r²SCAN run on Ba2RhIr2B2 (C2/m) finished: net magnetic moment μ = 0.00 Bohr magnetons per atom
r2SCAN+rVV10 run on orthorhombic SbICl₂ (Pnma) finished: lattice energy = 83.3 kJ mol⁻¹
HSE run on double perovskite Cs2AgInBr6 (Fm-3m) finished: calculated minimum direct band gap = 1.28 eV [measured: optical gap 2.36 eV (powder, diffuse reflectance)]
r²SCAN run on BiMgF7 (C2/c) finished: average volume per atom = 12.2 Å^3/atom
r2SCAN+rVV10 run on monoclinic KBi (P2₁/c) finished: shear modulus μ = 5.9 GPa, modulus of elasticity in tension = 15.8 GPa
GGA-PBE run on cubic TiVOsSi (F-43m) finished: net magnetic moment μ = 0.00 Bohr magnetons per atom
HSE run on monoclinic TaSiCl₈ (C2/m) finished: calculated E_gap = 2.20 eV
r²SCAN run on BeMoO4 (P6422) finished: enthalpy of formation = -2.36 eV per atom
HSE run on K4Ru2OCl10 (I4/mmm) finished: calculated minimum direct band gap = 1.57 eV
a learned potential, which relaxed it where DFT didn't run on orthorhombic EuNiIr (Imma) finished: MLIP-optimized volume = 16.69 Å^3/atom, MLFF formation energy at the MLFF-optimized geometry = -0.423 eV per atom, MLIP E_hull (MLIP-relaxed structure) = -14 meV/atom
r2SCAN+rVV10 run on hexagonal CsRhO₂ (P6₃/mmc) finished: average volume per atom = 14.6 Å^3/atom
r²SCAN run on monoclinic Sc₂IrGe₂ (C2/m) finished: net magnetic moment μ = 0.00 Bohr magnetons per atom
r²SCAN run on tetragonal Hf₃OsPt₄In₂ (P4/mmm) finished: density = 15.89 g/cc, energy above the convex hull of competing phases = 92 meV/atom, atomisation energy per atom = 6.31 eV per atom, DOS(E_F) = 0.38 per eV per atom
r2SCAN+rVV10 run on trigonal Mo₂CF₂ (P-3m1) finished: density = 6.79 g/cc, atomisation energy per atom = 5.53 eV per atom
r²SCAN run on hexagonal VS (vanadium monosulfide) (P6₃/mmc) finished: enthalpy of formation = -1.32 eV per atom [measured: formation enthalpy -188 kJ/mol (B8, 298 K)]
r²SCAN run on tetragonal RbGdRu₄P₄ (P4/mmm) finished: largest atom-resolved magnetic moment = 7.04 μB, magnetic polarization J = 0.00 T, magnitude of the spin polarization at the Fermi level = 0.0 %